Computed values

Task: estimate the TM result for WAl5 (R32, #155).
Answer: volume per atom 15.0 Å³/atom

Task: estimate the DFT (r2SCAN) result for Mg4GaPb (Fd-3m, #227).
Answer: volume per atom 24.4 Å³/atom

Task: estimate the DFT (PBEsol) result for TaRh3 (I4/mmm, #139).
Answer: volume per atom 14.3 Å³/atom
When TaRh3 (Pm-3m) is measured, the volume is 14.38 Å³/atom (diffraction).

Q: What does DFT (PBEsol) give for MgCdHg2Se4 (P-1, #2) (+2.4% isotropic strain within the (010) plane)?
A: The volume per atom is 26.0 Å³/atom.

Q: What does MEAM (force field) give for CuCo5 (Cmmm, #65) (+0.75% isotropic strain within the (100) plane)?
A: The volume per atom is 11.4 Å³/atom.

Q: What does r²SCAN+rVV10 give for Hf4PbSe8Te2 (P3m1, #156)?
A: The volume per atom is 26.9 Å³/atom.

Task: estimate the hybrid DFT (HSE06) result for TaIr2Al5 (I4/mmm, #139).
Answer: volume per atom 14.8 Å³/atom

Q: What does MACE-MPA-0+D3(BJ) (machine-learned potential) give for ScLiHfSe4 (Imma)?
A: The volume per atom is 23.7 Å³/atom.

Task: estimate the HISS result for Ru7Rh2Ni (P3m1, #156) (-1.5% isotropic strain within the (0001) plane).
Answer: volume per atom 12.6 Å³/atom

Q: What does r²SCAN+D3(BJ) give for C8H6Te2 (P2_1/c, #14) (at a pressure of 1.5 GPa)?
A: The volume per atom is 12.1 Å³/atom.

Q: What does DFT (PBEsol) give for Ta3NbFe4Co4Ga4 (P-43m, #215) (+3% isotropic strain within the (111) plane)?
A: The volume per atom is 13.1 Å³/atom.

Q: What does DFT (PBEsol) give for SrPtPb (P2_13, #198)?
A: The volume per atom is 29.3 Å³/atom.

Task: estimate the HSE06+D3 result for CS2 (Pnma, #62).
Answer: volume per atom 29.8 Å³/atom

Q: What does DFT (r2SCAN) give for Sr2Pd3ZnGe4 (P-4m2, #115)?
A: The volume per atom is 19.9 Å³/atom.

Task: estimate the DFT (PBEsol) result for La2Zn5In3 (P-4m2, #115).
Answer: volume per atom 21.4 Å³/atom

Task: estimate the DFT (PBEsol) result for ZrPtSn2S8 (C2/m, #12).
Answer: volume per atom 22.1 Å³/atom

Task: estimate the N12 result for TiPo (P6_3/mmc, #194).
Answer: volume per atom 22.7 Å³/atom
In experiments on it, the volume is 22.66 Å³/atom (diffraction).

Task: estimate the DFT (PBEsol) result for Zn4O3S (I-42m, #121) (uniaxially strained by +1.6% along [110]).
Answer: volume per atom 13.4 Å³/atom

Q: What does DFT (r2SCAN) give for InGa4AlN6 (P3) (-1% uniaxial strain along [0001])?
A: The volume per atom is 11.8 Å³/atom.

Q: What does rVV10 give for C4H12F2CuN20 (P4nc, #104)?
A: The volume per atom is 9.1 Å³/atom.

Task: estimate the CHGNet 0.3.0 (machine-learned potential) result for Pt10NiPd (Cm, #8).
Answer: volume per atom 15.3 Å³/atom

Q: What does r²SCAN+rVV10 give for Pt10SnPb (Pmmm)?
A: The volume per atom is 16.0 Å³/atom.

Q: What does MS0 give for Pd3Te8 (R-3) (at 2 GPa)?
A: The volume per atom is 23.8 Å³/atom.

Task: estimate the r²SCAN+D3(BJ) result for TaS2 (R-3m, #166) (uniaxially strained by -3% along [11-20]).
Answer: volume per atom 19.4 Å³/atom
When unstrained TaS2 (Fmm2) is measured, the volume is 35.06 Å³/atom (diffraction).

Task: estimate the PET-OMat-S (machine-learned potential) result for Ba4PtAu (C2/m, #12).
Answer: volume per atom 48.8 Å³/atom

Q: What does DFT (PBEsol) give for V4Re3 (I4/mmm, #139)?
A: The volume per atom is 13.5 Å³/atom.

Task: estimate the rigid-ion Morse (force field) result for baddeleyite (ZrO2) (uniaxially strained by -3% along [001]).
Answer: volume per atom 11.6 Å³/atom
Experiment gives unstrained ZrO2 (P21/c) a volume of 11.74 Å³/atom (diffraction).

Task: estimate the DFT (r2SCAN) result for ordered Cs1.5K1.5Sb (R-3m, #166).
Answer: volume per atom 58.0 Å³/atom

Q: What does hybrid DFT (HSE06) give for BaPtO3 (P6322)?
A: The volume per atom is 17.2 Å³/atom.

Q: What does PET-OMAD-S (machine-learned potential) give for SnCd5SeTe5 (Cm)?
A: The volume per atom is 26.7 Å³/atom.

Q: What does DFT (PBEsol) give for Ti2WMoCo8 (P3m1, #156)?
A: The volume per atom is 11.7 Å³/atom.

Q: What does DFT (PBEsol) give for dreyerite (BiVO4) (uniaxially strained by +2.25% along [001])?
A: The volume per atom is 14.3 Å³/atom.
Experiment gives unstrained BiVO4 (I41/amd) a volume of 14.63 Å³/atom (diffraction).